Computed values

Formula & Space group & System & Theory & Remark & Result & lab value \\
\hline
4H-silicon & - & - & GFN1-xTB (tight binding) & - & atomic volume 22.0 Å3/atom & Si (Fd-3m): volume = 20.02 Å³/atom (298 K, diffraction) \\
Cd$_{4}$Zn$_{2}$SSe$_{5}$ & P3m1, No. 156 & biaxially strained by -1% in the (0001) plane & r2SCAN & - & lattice strain Δd/d$_{0}$ of the (0001) planes 0.775 % & - \\
HfGeTi2S8 & Pmm2 & - & r2SCAN+rVV10 & - & calculated E$_{g}$^dir 0.558 eV & - \\
GaBN$_{2}$ & P$\bar{6}$2m, No. 189 & - & LDA & doubtful: it includes the strain energy of another functional's geometry & E$_{f}$ -0.80 eV atom⁻¹ & - \\
Mo$_{2}$Ru$_{5}$Co & Amm2, No. 38 & biaxially strained by +2% in the (010) plane & PBE & - & longest center-to-vertex distance in the Ru coordination polyhedron 2.819 Å; lattice strain Δd/d$_{0}$ of the (010) planes -1.341 % & - \\
ordered AlP$_{0.25}$As$_{0.5}$Sb$_{0.25}$ & Cm, No. 8 & - & PBEsol & - & lowest optical phonon frequency at Γ (imaginary shown as negative) 59.16 cm^-1 & - \\
CuAl$_{4}$ & C2/m, No. 12 & at 10 GPa & LDA & - & atomic volume 13.5 Å3/atom & - \\
cubic lithium bismuthide & - & biaxially strained by -1.2% in the (001) plane & GW (G0W0@PBE) & - & calculated E$_{g}$^dir 1.912 eV & - \\
WAs & I4$_{1}$md, No. 109 & - & PBE & - & density of states N(E) averaged over approximately E$_{F}$ ± 0.2 eV 0.674 states/eV per atom; average v$_{F}$ 3.839 10⁵ m/s & - \\
ordered Hf$_{0.5}$Ti$_{0.5}$SeTe & P2/m, No. 10 & - & PBEsol & doubtful & density of states N(E) averaged over approximately E$_{F}$ ± 0.2 eV 0.329 states/eV per atom & - \\
In4PAs2Sb & Pm & - & rVV10 & - & calculated energy band gap 0.00 eV & - \\
orthorhombic NaH$_{2}$N & - & uniaxial strain ∥ [001]: +1.5% & mBJ & - & calculated energy band gap 5.12 eV & - \\
MnFeCoNi & P2/m & -2.25% biaxial strain in the (001) plane & PBE & - & total magnetic moment per atom 1.11 μB/atom & unstrained MnFeCoNi (fcc, Fm-3m): saturation moment per atom = 0.19 μB (as-cast, not at 0 K) \\
Hf$_{3}$Pt & P6$_{3}$/mmc, No. 194 & - & r2SCAN & - & calculated energy band gap 0.00 eV & - \\
Ga3AlP4 & Cm & +3% biaxial strain in the (001) plane & WC & - & harmonic average of the effective mass of holes over crystal directions 0.226 m₀ & - \\
ordered Cd$_{0.5}$Zn$_{0.5}$Te & P$\bar{4}$m2, No. 115 & biaxially strained by -2% in the (001) plane & PBE & - & harmonic average of the effective mass of holes over crystal directions 0.152 m₀; strain energy 4.324 meV/atom; average in-plane stress (tensile positive) -1.020 GPa & - \\
SnIn5AgCo & P4mm, no. 99 & at 1.5 GPa & PBEsol & - & a-axis lattice constant 3.112 Å; unit-cell parameter c 17.25 Å; ρ$_{calc}$ 8.544 g/cm3; mean nearest-neighbour (NN) spacing 2.902 Å & - \\
VPtSi & F$\bar{4}$3m, No. 216 & - & PBEsol & - & total magnetic moment per atom 0.33 μB/atom & - \\
Y2InN3 & P-3m1 & -2% uniaxial strain along [0001] & LDA & - & mean transverse normal strain 0.470 % & - \\
Si$_{2}$CGe & P3m1, No. 156 & at 2 GPa & PBEsol & - & a-axis lattice constant 3.378 Å; unit-cell parameter c 5.934 Å; ρ$_{calc}$ 3.987 g/cm3; mean nearest-neighbour (NN) spacing 2.021 Å; minimum first-shell distance around Ge 2.270 Å; longest center-to-vertex distance in the Ge coordination polyhedron 2.365 Å & - \\
TiSi$_{2}$O$_{6}$ & C222, No. 21 & - & PW91 & - & calculated E$_{g}$^dir 4.198 eV & - \\
Li3Fe4NiO8 & C2/m & - & r2SCAN & - & calculated k-mesh bandgap (can be wider than the actual bandgap, values under 0.1 eV given as 0) 0.00 eV & - \\
CsKCdSe$_{2}$ & P$\bar{4}$m2, No. 115 & - & MACE-MPA-0 (machine-learned potential) & - & atomic volume 37.8 Å3/atom & - \\
NiAs-type CrSb & P63/mmc & - & LDA & - & density of states N(E) averaged over approximately E$_{F}$ ± 0.4 eV 0.624 states/eV per atom; spin polarisation near the Fermi level 27.03 %; highest spin magnetic moment among all atomic sites 2.575 Bohr magnetons & ordered moment = 2.48 μB (for Cr, give or take 0.13, at 1.5 K, by neutron diffraction, on a single crystal) \\
CaCdAsCl & P$\bar{6}$m2, No. 187 & - & MACE-MPA-0 (machine-learned potential) & - & incompressibility 43 GPa & - \\
ordered Hf$_{0.5}$Ti$_{0.5}$O$_{2}$ & P$\bar{4}$2$_{1}$m, No. 113 & +2.4% equibiaxial strain in (001), other strain components zero & r2SCAN & - & calculated energy band gap 2.70 eV & Hf0.5Ti0.5O2 (orthorhombic, Pbcn): optical gap = 3.42 eV (film, annealed, indirect allowed transition, XPS Hf:Ti 0.38:0.62, optical absorption) \\
CuInBr$_{4}$ & P3m1, No. 156 & - & LDA & - & E$_{f}$ -0.70 eV atom⁻¹ & - \\
ordered Ge$_{1.5}$Si$_{1.5}$N$_{4}$ & R3, No. 146 & biaxially strained by +1.2% in the (10$\bar{1}$0) plane & PBE & doubtful & harmonic average of the effective mass of holes over crystal directions 1.311 m₀; strain energy 4.000 meV/atom & - \\
CuSnO$_{2}$ & - & 2D form, uniaxial strain of -1% parallel to the shortest primitive vector & PBEsol & doubtful & in-plane transverse strain 0.516 % & - \\
ScInAl$_{2}$O$_{6}$ & P$\bar{3}$m1, No. 164 & - & PBEsol & - & atomic volume 10.6 Å3/atom & - \\
B2 CuZr & - & biaxially strained by -1% in the (111) plane & PET-OMat-S (machine-learned potential) & - & strain energy 1.997 meV/atom; average in-plane stress (tensile positive) -1.811 GPa & - \\
In2GeHfO7 & Cm & - & r2SCAN & doubtful: it includes the strain energy of another functional's geometry & E$_{f}$ -2.34 eV atom⁻¹ & - \\